Simulation summary

At the DFT (r2SCAN) level, LaInS2 (R-3m) shows a directionally averaged hole effective mass (harmonic mean) of 0.392 m₀, an arithmetic mean of the Voigt and Reuss shear moduli of 19.90 GPa, a Hill-averaged Young's modulus of 51.52 GPa, an elastic stiffness c11 of 74.92 GPa and an elastic stiffness c12 of 26.11 GPa.
At the DFT (PBEsol) level, Mg3Hg3Se5Te (P3m1) (on the lattice of Cd3Hg3Se5Te) shows an elastic stiffness c44 of 12.59 GPa, a VRH Poisson's ratio of 0.339, a longitudinal wave speed cL in a polycrystal of 3.251 km/s, a polycrystalline transverse sound velocity of 1.603 km/s and a θD^el of 173.3 K.
At the DFT (LDA) level, YPd2Pb2 (No. 139) shows a DOS near EF (about ±0.2 eV) of 0.544 states/eV per atom.
According to DFT (PBEsol), Mn2FeCoNi2 (No. 156) (+4.5% [11-20]/[1-100] shear strain) has a magnetic moment of 1.92 Bohr magnetons per atom.
At the DFT (PBEsol) level, hexagonal ZrO (No. 189) shows a volume of 12.6 Å³ per atom. In experiments on ZrO (Fm-3m), the volume is 12.33 Å³/atom (diffraction).
At the DFT (PBEsol) level, GaSc2B2P4N (Imm2) (on the lattice of GaAl2B2P4N) shows a DOS near EF (about ±0.2 eV) of 0.230 states/eV per atom.
According to DFT (PBEsol), Yb2O2Se (No. 164) (at p = 3 GPa) has a θD^el of 375.1 K.
According to DFT (PBEsol), PrPd2In (No. 225) has a magnetic moment of 0.52 Bohr magnetons per atom.
At the hybrid DFT (HSE06) level, YLuTa2N4O2 (No. 42) shows an onset energy of strong light absorption (abs. coeff. 10/μm) of 2.393 eV, a R at 589 nm of 29.89 %, an index of refraction n for 589 nm light of 3.411, an imaginary refractive index (589 nm) of 0.056, an index of refraction n for 193 nm light of 2.073 and an imaginary refractive index (193 nm) of 1.577.
At the DFT (PBEsol) level, La3Ni2N3P2 (No. 139) shows a DOS near EF (about ±0.2 eV) of 0.310 states/eV per atom, an arithmetic mean of the Voigt and Reuss shear moduli of 84.11 GPa, a Hill-averaged Young's modulus of 214.1 GPa, an elastic stiffness c11 of 246.9 GPa, an elastic stiffness c12 of 100.8 GPa and an elastic stiffness c13 of 97.79 GPa.
At the r²SCAN+D4 level, Sr3Bi2S4Te2 (No. 166) shows a directionally averaged hole effective mass (harmonic mean) of 1.002 m₀.
According to DFT (r2SCAN), LiNbIrAl (No. 111) has a density of 8.973 g/cm3, an average nearest-neighbor distance of 2.616 Å, a unit-cell parameter a of 6.236 Å and a unit-cell edge length c of 6.073 Å.
According to DFT (LDA), PdSe (No. 194) has a formation energy of -0.30 eV/atom.
According to hybrid DFT (HSE06), MnFe8Co3Pd4 (No. 99) has a DOS near EF (about ±0.4 eV) of 0.348 states/eV per atom, a spin polarization P close to the Fermi level of -40.48 % and a largest local magnetic moment (spin contribution) of 3.909 μ_B.
At the DFT (r2SCAN) level, HfMo3Ti2N6 (No. 156) shows a volume of 10.2 Å³ per atom.
At the DFT (LDA) level, SnNb2O6 (No. 15) shows a calculated Eg (direct) of 1.659 eV.